DFT results

Q: What does EAM (force field) give for Ta₂WCo₉ (space group P3̄m1)?
A: The V/N is 12.3 Å³ per atom.

Q: What does DFT-PBEsol give for AgAsS (space group Pnma)?
A: The V/N is 22.7 Å³ per atom.

Task: estimate the MACE-MPA-0 (machine-learned potential) result for TiPdAl (space group P6₃/mmc).
Answer: V/N 15.4 Å³ per atom

Q: What does HSE03 give for hcp In (space group P6₃/mmc)?
A: The V/N is 27.0 Å³ per atom.
In experiments on In (I4/mmm), the volume is 26.14 Å³/atom (diffraction).

Q: What does DFT-r2SCAN give for Ca4Bi3SbO14 (space group C2/m)?
A: The V/N is 13.9 Å³ per atom.

Task: estimate the DFT-PBEsol result for Mg8Pt4Pd2ZnIn (space group P2/m).
Answer: V/N 16.2 Å³ per atom

Task: estimate the DFT-PBEsol result for Ti₂NbNi₃Cu₃Al₃ (space group Imm2).
Answer: V/N 13.0 Å³ per atom

Q: What does rVV10 give for NbMoSe₃Te (space group Pmn2₁)?
A: The V/N is 23.4 Å³ per atom.

Q: What does optB88-vdW give for ordered GaP₀.₂₅As₀.₅Sb₀.₂₅ (space group I4̄)?
A: The V/N is 24.9 Å³ per atom.

Task: estimate the DFT-r2SCAN result for ordered CdSn₀.₇₅Ge₀.₂₅As₂ (space group C2).
Answer: V/N 27.7 Å³ per atom

Q: What does DFT-PBEsol give for K2CuAgHf2S6 (space group Amm2)?
A: The V/N is 21.4 Å³ per atom.

Task: estimate the OFR2 result for M'-LuTaO₄ (space group P2/c).
Answer: V/N 11.8 Å³ per atom
Experiment gives LuTaO4 (P2/c) a volume of 11.92 Å³/atom (diffraction).

Q: What does PET-OMAD-S (machine-learned potential) give for Ti₁₀PdPt (space group C2/m)?
A: The V/N is 15.9 Å³ per atom.

Task: estimate the SevenNet-l3i5 (machine-learned potential) result for KSrBr₃ (space group Cmcm).
Answer: V/N 37.0 Å³ per atom

Q: What does DFT-PBEsol give for Rb₂PdSSe (space group Cmc2₁)?
A: The V/N is 28.0 Å³ per atom.

Task: estimate the DFT-HSE06 result for NbV₂W₉ (space group Immm).
Answer: V/N 15.5 Å³ per atom